[r2SCAN meta-GGA] Mo2Rh in I4/mmm: volume = 15.0 Å³/atom
[DFT (PBEsol)] RbScSe2 in R-3m: electron effective mass = 0.61 m_e
[DFT (PBEsol)] LaScTa2O8 in C2 (remark: doubtful): hole mass (harmonic mean over directions) = 2.301 m_e
[DFT (PBEsol)] PbHg2S3 in Cc (remark: doubtful: the cell's symmetry or starting geometry may have kept it from a lower structure): lowest optical phonon at the zone centre (negative if imaginary) = 16.30 cm⁻¹
[MACE-MPA-0+D3(BJ) (machine-learned potential)] LiScNiSi in F-43m: volume = 12.7 Å³/atom
[HSE06 hybrid DFT] CsSbS2 in R-3m: density = 4.558 g/cm³, mean distance to the nearest neighbour = 2.955 Å, lattice constant a = 4.085 Å, lattice constant c = 24.11 Å, mean distance from the Sb site to its 6 nearest neighbours = 2.786 Å
[r2SCAN meta-GGA] Zr8Pt2CuNi in I4/mmm: density = 8.809 g/cm³, mean distance to the nearest neighbour = 2.861 Å, lattice constant a = 4.663 Å, lattice constant c = 21.54 Å, mean distance from Cu to its 8 nearest neighbours = 2.845 Å, mean distance from Ni to its 8 nearest neighbours = 2.845 Å
[DFT-LDA] NaGeO6I in P312, biaxially strained by -3% in the (0001) plane: energy relative to the unstrained cell = 22.36 meV/atom, mean in-plane stress, positive in tension = -9.919 GPa
[SCAN+rVV10] MnRh in Pm-3m, +0.8% biaxial strain in the (110) plane: volume = 13.7 Å³/atom [experiment: unstrained MnRh (Pm-3m): volume 14.20 Å³/atom (diffraction)]
[HSE06 hybrid DFT] K2ZnGeO4 in I-4, on the lattice of K2CdGeO4: calculated smallest direct gap = 4.339 eV
[PET-MAD-S 1.6 (machine-learned potential)] silicon phosphide (SiP) in R3m (remark: doubtful: it includes the strain energy of another functional's geometry): energy relative to the R-3m structure = -3.38 meV/atom
[revTPSS] InGa2P3 in Pmm2: calculated band gap = 1.26 eV
[SevenNet-0 (machine-learned potential)] Y5SbAs4 in Immm: volume = 26.0 Å³/atom
[rev-vdW-DF2] Ta3VC2 in Pm, with the lattice vectors of Ta3NbC2: density of states within about 0.2 eV of the Fermi level = 0.350 states/eV per atom
[r2SCAN meta-GGA] NbMoN in P4/nmm, biaxially strained by +1% in the (001) plane: lattice constant a = 3.122 Å, lattice constant c = 7.752 Å, density = 8.918 g/cm³, mean distance to the nearest neighbour = 2.170 Å, shortest distance from N to its first shell of neighbours = 2.142 Å, longest distance from N to its first shell of neighbours = 2.265 Å [experiment: unstrained NbMoN (P4/nmm): a = 3.095, c = 7.799 Å]
[HSE06 hybrid DFT] Ga4AlP4Sb in Imm2, biaxially strained by -2% in the (001) plane: calculated band gap = 1.11 eV
[DFT (PBEsol)] LaPdNi4 in Cmmm: density of states within about 0.2 eV of the Fermi level = 1.119 states/eV per atom, spin polarisation near the Fermi level = -25.37 %, shear modulus (Hill average) = 64.18 GPa, Young's modulus (Hill average) = 168.8 GPa, largest spin moment on one atom = 0.308 μB, Poisson's ratio (Hill average) = 0.315
[HSE06 hybrid DFT] RuNiCuAl2 in I4mm: density of states within about 0.2 eV of the Fermi level = 0.289 states/eV per atom
[TASK] pyrite-type SiN2, biaxially strained by +1.2% in the (001) plane: calculated smallest direct gap = 6.734 eV
[PET-MAD-S 1.6 (machine-learned potential)] GeSi7 in I-42m, biaxially strained by +2% in the (001) plane: volume = 20.9 Å³/atom
[optB88-vdW] B1 indium nitride, strained +6.75% in shear between [110] and [001]: density of states within about 0.2 eV of the Fermi level = 0.074 states/eV per atom, energy relative to the unstrained cell = 21.73 meV/atom, shear stress = 7.953 GPa
[r2SCAN meta-GGA] ScAgHfS4 in Imma: density = 4.982 g/cm³, mean distance to the nearest neighbour = 2.517 Å, lattice constant a = 7.531 Å, lattice constant b = 7.589 Å, lattice constant c = 10.72 Å, mean distance from the Hf site to its 6 nearest neighbours = 2.554 Å
[GW (G₀W₀@r2SCAN)] SrCaO2 in I41/amd: calculated band gap = 5.55 eV
[DFT (PBEsol)] HfSnGe2O8 in C2/m: bulk modulus = 218 GPa